First-principles data

Compound	Symmetry	System	expt.	Theory	Remark	Result
Gd4 Pt7 Si2	Pbam, no. 55	-	-	PBE+U	-	net moment 2.20 μB per atom
Al2 Ti1 W1	Pmmm, no. 47	-	-	PBEsol	-	density of states within about 0.2 eV of the Fermi level 0.519 states/eV per atom; mean Fermi velocity 4.113 10⁵ m/s
Bi2Te3-type In2Te3	R-3m	-	In2Te3 (F-43m): volume = 35.18 Å³/atom (diffraction)	PBE+D3(BJ)	-	volume 30.0 Å³ per atom
C3 Si1 Zr2	Cm, no. 8	-	-	PET-OMat-S (machine-learned potential)	-	volume 12.4 Å³ per atom
HgPb3STe3	Pmm2	-	-	PET-OMat-S (machine-learned potential)	-	energy of formation -0.32 eV per atom
O9 Sn2 Sr3 Zr1	Cmmm, no. 65	-2% biaxial strain in the (010) plane	-	PBEsol	-	hole mass (harmonic mean over directions) 1.158 m_e; energy relative to the unstrained cell 11.43 meV/atom; mean in-plane stress, positive in tension -6.674 GPa
I6 Na2 Pb1 Sn1	P4/mmm, no. 123	-	-	PBE	-	calculated smallest direct gap 0.563 eV
In4TeSe2S	P3m1	-	-	PBEsol+D3(BJ)	doubtful: it includes the strain energy of another functional's geometry	energy of formation -0.38 eV per atom
Ge2 Hf1 O8 Zr1	I-4, no. 82	at 2.5 GPa	-	PET-OMat-S (machine-learned potential)	-	volume 10.5 Å³ per atom
wurtzite tin carbide	-	+0.75% biaxial strain in the (0001) plane	-	optB88-vdW	-	hole mass (harmonic mean over directions) 0.156 m_e; energy relative to the unstrained cell 1.738 meV/atom; mean in-plane stress, positive in tension 2.123 GPa
Cr1 Mo1 N2	P4/mmm, no. 123	-	-	MACE-MPA-0 (machine-learned potential)	-	elastic constant C11 242.6 GPa; elastic constant C12 263.9 GPa; elastic constant C13 72.24 GPa; elastic constant C33 440.2 GPa; elastic constant C44 -9.88 GPa
O5 Ti1 W1	Amm2, no. 38	-	-	LDA	-	density of states within about 0.2 eV of the Fermi level 0.093 states/eV per atom